Comparing methods with experiment: lattice constant c

Nb2GaC MAX phase. Calculations give 13.55 Å with r²SCAN, 13.61 Å with PBE and 13.46 Å with PBEsol. Experiment gives 13.56 Å (powder).

Cs2ReF6 (P-3m1). Calculations give 4.969 Å with PBEsol and 4.94 Å with r²SCAN. In the lab it is 4.931 Å (single crystal, 100 K, single-crystal X-ray diffraction) and 4.99 Å (trigonal).

keatite (SiO2). Calculations give 8.855 Å with r²SCAN, 9.094 Å with PBEsol and 9.093 Å with HSE06. In the lab it is 8.604 Å (keatite, tetragonal) and 8.61 Å (keatite).

Na2BaMgP2O8 (P-3). Calculations give 7.069 Å with PBE, 7.004 Å with HSE06 and 6.966 Å with r²SCAN. Measurements give 6.992 Å (diffraction).

CaAl2B2O7 (R-3c). Calculations give 46.67 Å with r²SCAN. Experiment gives 46.633 Å (single crystal, single-crystal X-ray diffraction).

PrCo4B4 (P42/n). Calculations give 3.793 Å with PBE. Measurements give 3.815 Å (298 K).

U2Rh2Sn (P4/mbm). Calculations give 3.484 Å with PBEsol. In the lab it is 3.625 Å (X-ray diffraction) and 3.635 Å.

CoTe (P63/mmc). Calculations give 5.299 Å with PBE, 5.326 Å with r²SCAN and 5.202 Å with PBEsol. Experiment gives 5.373 Å (B8_1).

Mo5As4 (I4/m). Calculations give 3.292 Å with PBE, 3.246 Å with PBEsol and 3.294 Å with r²SCAN. In the lab it is 3.278 Å (Ti5Te4 type) and 3.284 Å (powder, X-ray diffraction).

Y2CH2 (P-3m1). Calculations give 6.001 Å with r²SCAN and 5.926 Å with PBEsol. Experiment gives 5.997 Å (diffraction).

DyNi2Ge2 (I4/mmm). Calculations give 9.665 Å with PBEsol. In the lab it is 9.758 Å (CeAl2Ga2 type).

TmMn2Ge2 (I4/mmm). Calculations give 10.69 Å with PBEsol. In the lab it is 10.823 Å (polycrystal, 300 K, powder X-ray diffraction).